First-principles data

Task: estimate the PBEsol+D3(BJ) result for LuAuGe [P63mc] (+1.5% uniaxial strain along [11-20]) (remark: doubtful).
Answer: near-Fermi-level density of states (DOS, window half-width ≈ 0.2 eV) 0.151 states/eV per atom

Task: estimate the revTPSS result for InAlBi2 intermetallic [R3m] (+1.6% biaxial strain in the (0001) plane) (remark: doubtful).
Answer: near-Fermi-level density of states (DOS, window half-width ≈ 0.2 eV) 0.049 states/eV per atom

Task: estimate the PBEsol result for B1 indium monoselenide (at 1 GPa).
Answer: near-Fermi-level density of states (DOS, window half-width ≈ 0.2 eV) 0.468 states/eV per atom

Task: estimate the r2SCAN+rVV10 result for a sheet of VSnS2Se2.
Answer: near-Fermi-level density of states (DOS, window half-width ≈ 0.2 eV) 0.416 states/eV per atom, electron spin polarization in an energy window around E_F 63.14 % and maximum spin magnetic moment on a single atom 1.296 μ_B

Q: What does PBE give for Fe3Co intermetallic [Cmmm] (+3% uniaxial strain along [010])?
A: The near-Fermi-level density of states (DOS, window half-width ≈ 0.2 eV) is 0.692 states/eV per atom, the mean Fermi velocity ⟨v_F⟩ is 3.593 10⁵ m/s, the electron spin polarization in an energy window around E_F is -26.75 %, the maximum spin magnetic moment on a single atom is 2.553 μ_B, the total energy per atom referenced to zero strain is 7.032 meV atom⁻¹ and the uniaxial tensile stress (negative in compression) is 6.710 GPa.

Q: What does rSCAN give for B1 zirconium mononitride (+3% uniaxial strain along [111], other dimensions held)?
A: The near-Fermi-level density of states (DOS, window half-width ≈ 0.2 eV) is 0.324 states/eV per atom and the mean Fermi velocity ⟨v_F⟩ is 10.22 10⁵ m/s.

Q: What does PBEsol give for NbP [P-6m2] (+1.5% biaxial strain in the (0001) plane, other dimensions held)?
A: The near-Fermi-level density of states (DOS, window half-width ≈ 0.2 eV) is 0.277 states/eV per atom, the mean Fermi velocity ⟨v_F⟩ is 3.119 10⁵ m/s, the total energy per atom referenced to zero strain is 8.380 meV atom⁻¹ and the average in-plane stress (tensile positive) is 5.645 GPa.

Q: What does LDA give for ZnNSe3 [C2/m]?
A: The near-Fermi-level density of states (DOS, window half-width ≈ 0.2 eV) is 0.234 states/eV per atom.

Q: What does PBE+D3 give for MgCuGe2O6 [R3] (at 6 GPa)?
A: The near-Fermi-level density of states (DOS, window half-width ≈ 0.2 eV) is 0.403 states/eV per atom, the electron spin polarization in an energy window around E_F is -100 % and the maximum spin magnetic moment on a single atom is 0.657 μ_B.

Q: What does vdW-DF-C09 give for Sn2S3Se [P3m1]?
A: The near-Fermi-level density of states (DOS, window half-width ≈ 0.2 eV) is 0.398 states/eV per atom.

Q: What does r2SCAN give for Ta2SiGe [Pmm2] (+0.5% uniaxial strain along [010])?
A: The near-Fermi-level density of states (DOS, window half-width ≈ 0.2 eV) is 0.336 states/eV per atom, the mean Fermi velocity ⟨v_F⟩ is 7.319 10⁵ m/s, the total energy per atom referenced to zero strain is 0.213 meV atom⁻¹ and the uniaxial tensile stress (negative in compression) is 0.852 GPa.

Task: estimate the PBE result for a sheet of NbTeSe.
Answer: near-Fermi-level density of states (DOS, window half-width ≈ 0.2 eV) 1.044 states/eV per atom and mean 2D Young's modulus 69.11 N/m

Q: What does PBEsol give for the tin silicide Sn2Si3 [Cm] (-1% biaxial strain in the (001) plane)?
A: The near-Fermi-level density of states (DOS, window half-width ≈ 0.2 eV) is 0.091 states/eV per atom, the total energy per atom referenced to zero strain is 2.014 meV atom⁻¹ and the average in-plane stress (tensile positive) is -1.224 GPa.

Task: estimate the PBEsol result for the cesium manganese phosphide CsMn2P2 [I4/mmm] (+0.8% biaxial strain in the (001) plane).
Answer: near-Fermi-level density of states (DOS, window half-width ≈ 0.2 eV) 0.675 states/eV per atom, electron spin polarization in an energy window around E_F -67.37 %, maximum spin magnetic moment on a single atom 1.752 μ_B, total energy per atom referenced to zero strain 0.889 meV atom⁻¹ and average in-plane stress (tensile positive) 0.966 GPa
As measured, CsMn2P2 (I4/mmm) has an ordered moment of 2.94 μB (for Mn, at 3.5 K, by neutron diffraction, on a powder).

Q: What does PBE give for the cobalt magnesium germanide Co4MgGe [P-6m2]?
A: The near-Fermi-level density of states (DOS, window half-width ≈ 0.2 eV) is 1.702 states/eV per atom, the electron spin polarization in an energy window around E_F is -61.36 % and the maximum spin magnetic moment on a single atom is 1.411 μ_B.

Task: estimate the LDA result for Li2MgPb intermetallic [Fm-3m].
Answer: near-Fermi-level density of states (DOS, window half-width ≈ 0.2 eV) 0.243 states/eV per atom, mean Fermi velocity ⟨v_F⟩ 8.788 10⁵ m/s, free-carrier plasma energy averaged over all directions 5.102 eV and ρ_0λ averaged over transport directions 17.66 10⁻¹⁶ Ω m²

Task: estimate the r2SCAN+rVV10 result for the tantalum titanium selenide TaTi2Se6 [C2/m].
Answer: near-Fermi-level density of states (DOS, window half-width ≈ 0.2 eV) 0.409 states/eV per atom

Task: estimate the SCAN result for TaNbN2 [Imm2] (+1% uniaxial strain along [001]) (remark: doubtful).
Answer: near-Fermi-level density of states (DOS, window half-width ≈ 0.2 eV) 0.045 states/eV per atom

Task: estimate the PBEsol result for TiWC [P3m1] (-2% biaxial strain in the (10-10) plane).
Answer: near-Fermi-level density of states (DOS, window half-width ≈ 0.2 eV) 0.383 states/eV per atom, mean Fermi velocity ⟨v_F⟩ 2.388 10⁵ m/s, total energy per atom referenced to zero strain 15.59 meV atom⁻¹ and average in-plane stress (tensile positive) -10.11 GPa

Task: estimate the PBE result for LuYCo4 intermetallic [F-43m] (+2% uniaxial strain along [110], other dimensions held).
Answer: near-Fermi-level density of states (DOS, window half-width ≈ 0.2 eV) 1.124 states/eV per atom, electron spin polarization in an energy window around E_F -68.56 %, maximum spin magnetic moment on a single atom 1.176 μ_B, total energy per atom referenced to zero strain 2.974 meV atom⁻¹ and uniaxial tensile stress (negative in compression) 3.178 GPa

Q: What does RPBE give for FePtNi2 intermetallic [Pmma] (-2.4% uniaxial strain along [100])?
A: The near-Fermi-level density of states (DOS, window half-width ≈ 0.2 eV) is 0.729 states/eV per atom, the electron spin polarization in an energy window around E_F is -55.82 % and the maximum spin magnetic moment on a single atom is 2.961 μ_B.

Task: estimate the PBEsol result for MoAg [P4/nmm].
Answer: near-Fermi-level density of states (DOS, window half-width ≈ 0.2 eV) 0.756 states/eV per atom and mean Fermi velocity ⟨v_F⟩ 4.056 10⁵ m/s

Q: What does r2SCAN+rVV10 give for the tin platinum telluride SnPtTe4 [P-3m1]?
A: The near-Fermi-level density of states (DOS, window half-width ≈ 0.2 eV) is 0.421 states/eV per atom.

Task: estimate the LDA result for NiRu2Co intermetallic [P-6m2].
Answer: near-Fermi-level density of states (DOS, window half-width ≈ 0.2 eV) 1.155 states/eV per atom, mean Fermi velocity ⟨v_F⟩ 3.328 10⁵ m/s, electron spin polarization in an energy window around E_F 7.45 % and maximum spin magnetic moment on a single atom 0.788 μ_B